- Cd2Mn3O8 (space group C2/m), pH: 14, window: potential: a Pourbaix diagram (r2SCAN+U, with tabulated energies of ions and oxides) largest driving force to decompose in water at pH 14 from 0.6 to 1.5 V 0.08 eV per atom, largest share of its atoms other than O and H that dissolve or leave as gas at pH 14 from 0.6 to 1.5 V 100 %, volume of the solids with oxygen that it turns into where it is least stable at pH 14 from 0.6 to 1.5 V, over its own 0.0, lowest potential at which it is stable in water of pH 14 0.82 V, highest potential at which it is stable in water of pH 14 1.39 V
- Mn₂ScO₅(OH) (space group Cm, no. 8), pH: 14: a Pourbaix diagram (r2SCAN, with tabulated energies of ions and oxides) largest driving force to decompose in water at pH 14 from 0.6 to 1.5 V 0.10 eV per atom, largest share of its atoms other than O and H that dissolve or leave as gas at pH 14 from 0.6 to 1.5 V 67 %, volume of the solids with oxygen that it turns into where it is least stable at pH 14 from 0.6 to 1.5 V, over its own 0.3